First-principles data

ordered W0.5Mo0.5Te2 (space group #187)
functional: r2SCAN+D3(BJ)-ATM
volume: 25.8 Å³/atom

NiPd3 (space group Pm-3m)
functional: GGA-PBE
density of states within about 0.2 eV of the Fermi level: 1.726 states/eV per atom
mean Fermi velocity: 2.664 10⁵ m/s
spin polarisation near the Fermi level: -53.14 %
largest spin moment on one atom: 0.807 μB

LuAlO3 (space group R32), on the lattice of ScAlO3
functional: GGA-PBE
mean distance to the nearest neighbour: 1.948 Å
mean distance from the Lu site to its 6 nearest neighbours: 2.171 Å

ordered W0.75Mo0.25Se1.5Te0.5 (space group #25), uniaxially strained by +2% along [001]
functional: PBE+D3(BJ)
hole mass (harmonic mean over directions): 0.988 m_e
energy relative to the unstrained cell: 4.135 meV/atom
uniaxial stress, positive in tension: 3.166 GPa

KOs2S6 (space group Fd-3m), at 2 GPa
functional: PET-OMat-S (machine-learned potential)
volume: 23.8 Å³/atom

TiSc4N4P (space group #8)
functional: MACE-MPA-0 (machine-learned potential)
remark: without LO-TO splitting
top optical phonon: 492 cm-1

C40 CrSi2, uniaxially strained by +1.2% along [0001]
functional: r²SCAN
lowest optical phonon at the zone centre (negative if imaginary): 210.1 cm⁻¹

orthorhombic perovskite RuSrO3
functional: GGA-PBE
net moment: 0.39 μB/atom
measured: saturation moment per atom 0.28 μB (orthorhombic distorted perovskite (GdFeO3 type), high-field magnetization)

Ti3S5Te, 2D sheet
functional: GGA-PBE
mean distance to the nearest neighbour: 2.441 Å
height between the outermost atoms: 3.380 Å
lattice constant a: 3.414 Å
lattice constant b: 18.14 Å
mean distance from the Ti site to its first shell of neighbours: 2.422 Å

ordered Mg0.75Zn0.25Se (space group #221)
functional: PET-OMat-S (machine-learned potential)
lowest optical phonon at the zone centre (negative if imaginary): -28.67 cm⁻¹

Au2Pt (space group #63)
functional: revTPSS
remark: doubtful
density of states within about 0.2 eV of the Fermi level: 0.387 states/eV per atom

B2 TiPd (space group #221)
functional: PET-OMat-S (machine-learned potential)
volume: 16.0 Å³/atom
measured: volume 16.08 Å³/atom (diffraction)

Ni2CoPtSi8 (space group #160), at a pressure of 6 GPa
functional: LAK
volume: 13.3 Å³/atom

InGaO3 (space group Cm), +2% uniaxial strain along [010], other dimensions held
functional: PET-MAD-S 1.6 (machine-learned potential)
energy relative to the unstrained cell: 3.883 meV/atom
uniaxial stress, positive in tension: 5.103 GPa

hcp Co, (0001) biaxial strain, ε = -1.5%
functional: MEAM (force field)
volume: 10.8 Å³/atom
measured: unstrained Co (P63/mmc): volume 11.08 Å³/atom (diffraction)

Ti2WZrO8 (space group #47)
functional: DFT-LDA
calculated band gap: 0.00 eV

ordered InAs0.25Sb0.75 (space group #115)
functional: GGA-PBEsol
volume: 33.0 Å³/atom

AlGaInN3 (space group #156)
functional: GGA-PBE
hole mass (harmonic mean over directions): 0.713 m_e
shear modulus (Hill average): 119.0 GPa
Young's modulus (Hill average): 298.1 GPa
elastic constant C11: 391.6 GPa
elastic constant C12: 128.6 GPa

ordered NbAs0.75P0.25 (space group #5), (010) biaxial strain, ε = -1.6%
functional: GGA-PBEsol
energy relative to the unstrained cell: 9.666 meV/atom
mean in-plane stress, positive in tension: -5.706 GPa

PbGeSi2O8 (space group #5)
functional: GGA-PBEsol
remark: doubtful
hole mass (harmonic mean over directions): 4.174 m_e

CdHgSeTe (space group Pmm2)
functional: PET-OMat-S (machine-learned potential)
bulk modulus: 38 GPa

Sn3In (space group #225), uniaxially strained by +1.6% along [111]
functional: GGA-PBEsol
remark: doubtful
mean Fermi velocity: 10.52 10⁵ m/s

Ni3MnO4 (space group #10), (001) biaxial strain, ε = +1%
functional: SevenNet-l3i5 (machine-learned potential)
energy relative to the unstrained cell: 1.912 meV/atom
mean in-plane stress, positive in tension: 3.053 GPa

antifluorite Li2S (space group #225), (001) biaxial strain, ε = -1%
functional: GW (G0W0@PBE)
calculated band gap: 4.95 eV